Calculated properties

compound	space group	measured	functional	result
CuGe12Si16Sb3	P1, No. 1	-	HSE06 hybrid DFT	computed smallest direct band-gap energy E_g,dir 0.91 eV; computed band-gap energy (incl. SOC) 0.54 eV
ordered Cd0.25Zn0.75Se	P-43m, No. 215	Cd0.25Zn0.75Se (alloy, F-43m): band gap 2.46 eV (film, 15 K, photoluminescence)	HSE06 hybrid DFT	computed smallest direct band-gap energy E_g,dir 2.15 eV
CaTi5O11 (calcium titanium oxide)	Pnma, No. 62	-	HSE06 hybrid DFT	computed smallest direct band-gap energy E_g,dir 4.50 eV
tetragonal perovskite strontium hafnium oxide	-	SrHfO3 (Pnma): band gap 6.1 eV (film, spectroscopic ellipsometry); SrHfO3 (perovskite): density 7.74 g/cm³ (from unit-cell volume)	HSE06 hybrid DFT	computed smallest direct band-gap energy E_g,dir 5.79 eV; ρ 7.62 g cm⁻³; energy relative to the most stable decomposition products 8 meV per atom